First-principles data

lanthanum oxyselenide (space group I4/mmm), +0.5% biaxial strain parallel to (001)
functional: MS1
atomic volume: 20.9 A^3/atom
experiment: unstrained La2O2Se (P-3m1): volume 20.44 Å³/atom (diffraction)

RbPbH2 (space group C2)
functional: DFT-LDA
atomic volume: 26.5 A^3/atom

ZrZnCuIn (space group F-43m)
functional: AM05
D(E) averaged from about 0.2 eV below to about 0.2 eV above EF: 0.371 states/eV per atom
Fermi-surface average of vF: 4.469 10⁵ m/s

NaGeP (space group R3m)
functional: r2SCAN+rVV10
ΔEf: -0.37 eV/atom

lithium antimony hexafluoride (space group Fm-3m)
functional: GGA-PBEsol
atomic volume: 15.3 A^3/atom

Cd2MgSTe2 (space group Imm2)
functional: GGA-PBEsol
ΔEf: -0.64 eV/atom

CaYSn2 (space group P4/mmm)
functional: r2SCAN-L
D(E) averaged from about 0.2 eV below to about 0.2 eV above EF: 0.580 states/eV per atom
Fermi-surface average of vF: 6.533 10⁵ m/s

SbAlO3 (space group R3m)
functional: GGA-PBEsol
⟨ε∞⟩: 5.340
polarization-averaged long-wavelength refractive index: 2.311
birefringence n∥ − n⊥ relative to the optic axis: -0.145